- Na2TeO3 (#28), uniaxial strain ε = +0.75% along [100]: DFT-r2SCAN (remark: doubtful: it includes the strain energy of another functional's geometry) strain energy per atom 0.876 meV per atom
- TaGeSi (#153): DFT-PBE density of states within about 0.2 eV of the Fermi energy 0.354 states/eV per atom
- Ge5Si (Imm2), +1.5% biaxial strain in the (001) plane: GFN1-xTB (tight binding) strain energy per atom 3.537 meV per atom, average in-plane stress (tensile positive) 1.552 GPa
- FeSe, 2D sheet: DFT-r2SCAN (remark: doubtful) workfunction 4.50 eV
- Ti6BC3 (Amm2), on the lattice of Mo6BC3: DFT-r2SCAN density of states within about 0.2 eV of the Fermi energy 0.725 states/eV per atom
- K5NaSe3 (#189): vdW-DF-cx ΔE_f -1.06 eV per atom
- YSc2GaN4 (#8), cell parameters taken from YSc2InN4: DFT-PBEsol (remark: doubtful) m_e* 0.35 m₀
- AuSb2 (#225): DFT (LDA) cell volume per atom 25.5 A^3/atom; vs experiment: volume = 24.57 Å³/atom (diffraction)